r²SCAN gives TiVSi (titanium vanadium silicide) (I4/mmm, #139) (remark: metallic, and in good metals electrons carry most of the heat) an electronic contribution to the thermal conductivity at 300 K (Wiedemann–Franz law) of 19 W/m·K, a Pugh's ductility index (B/G) of 2.91, a longitudinal speed of sound of 7.07 km s⁻¹, a S-wave velocity VS of 3.43 km s⁻¹, an average speed of sound of 3.86 km s⁻¹, a Debye temperature θD of 472 K and a minimum lattice thermal conductivity κ_min of 1.3 W/m·K. r²SCAN gives MgZrNi2 (Fm-3m) (remark: metallic, and in good metals electrons carry most of the heat) an electronic contribution to the thermal conductivity at 300 K (Wiedemann–Franz law) of 41 W/m·K, a Pugh's ductility index (B/G) of 2.27, a longitudinal speed of sound of 5.61 km s⁻¹, a S-wave velocity VS of 2.96 km s⁻¹, an average speed of sound of 3.31 km s⁻¹, a Debye temperature θD of 400 K and a minimum lattice thermal conductivity κ_min of 1.1 W/m·K. r²SCAN predicts that ordered Ta0.75Nb0.25C (Cmmm, #65) (remark: metallic, and in good metals electrons carry most of the heat) has an electronic contribution to the thermal conductivity at 300 K (Wiedemann–Franz law) of 32 W/m·K, a Pugh's ductility index (B/G) of 1.46, a longitudinal speed of sound of 7.07 km s⁻¹, a S-wave velocity VS of 4.23 km s⁻¹, an average speed of sound of 4.68 km s⁻¹, a Debye temperature θD of 624 K and a minimum lattice thermal conductivity κ_min of 1.7 W/m·K. r²SCAN gives Sc3As2 (scandium arsenide) (Pnma, #62) (remark: metallic, and in good metals electrons carry most of the heat) an electronic contribution to the thermal conductivity at 300 K (Wiedemann–Franz law) of 8.3 W/m·K, a Pugh's ductility index (B/G) of 1.61, a longitudinal speed of sound of 5.99 km s⁻¹, a S-wave velocity VS of 3.49 km s⁻¹, an average speed of sound of 3.87 km s⁻¹, a Debye temperature θD of 421 K and a minimum lattice thermal conductivity κ_min of 0.96 W/m·K. r²SCAN gives full-Heusler LiIrGa2 (remark: metallic, and in good metals electrons carry most of the heat) an electronic contribution to the thermal conductivity at 300 K (Wiedemann–Franz law) of 40 W/m·K, a Pugh's ductility index (B/G) of 3.33, a longitudinal speed of sound of 4.40 km s⁻¹, a S-wave velocity VS of 2.04 km s⁻¹, an average speed of sound of 2.30 km s⁻¹, a Debye temperature θD of 286 K and a minimum lattice thermal conductivity κ_min of 0.82 W/m·K. Experimentally, it has a Debye temperature of 277 K (polycrystal, calorimetric, T³ term of the low-temperature heat capacity). r²SCAN gives Ca2PdAuP2 (P-6m2) (remark: metallic, and in good metals electrons carry most of the heat) an electronic contribution to the thermal conductivity at 300 K (Wiedemann–Franz law) of 47 W/m·K, a Pugh's ductility index (B/G) of 2.18, a longitudinal speed of sound of 4.70 km s⁻¹, a S-wave velocity VS of 2.51 km s⁻¹, an average speed of sound of 2.80 km s⁻¹, a Debye temperature θD of 305 K and a minimum lattice thermal conductivity κ_min of 0.72 W/m·K. r²SCAN predicts that YRh2Sn intermetallic (I4/mmm, #139) (remark: metallic, and in good metals electrons carry most of the heat) has an electronic contribution to the thermal conductivity at 300 K (Wiedemann–Franz law) of 43 W/m·K, a Pugh's ductility index (B/G) of 2.52, a longitudinal speed of sound of 4.89 km s⁻¹, a S-wave velocity VS of 2.49 km s⁻¹, an average speed of sound of 2.79 km s⁻¹, a Debye temperature θD of 317 K and a minimum lattice thermal conductivity κ_min of 0.80 W/m·K. r²SCAN gives Ti4AuInC2 (titanium gold indium carbide) (P-6m2, #187) (remark: metallic, and in good metals electrons carry most of the heat) a carrier thermal conductivity LσT at 300 K calculated with PBEsol of 14 W/m·K, a Pugh's ductility index (B/G) of 1.85, a longitudinal speed of sound of 5.86 km s⁻¹, a S-wave velocity VS of 3.28 km s⁻¹, an average speed of sound of 3.65 km s⁻¹, a Debye temperature θD of 447 K and a minimum lattice thermal conductivity κ_min of 1.2 W/m·K.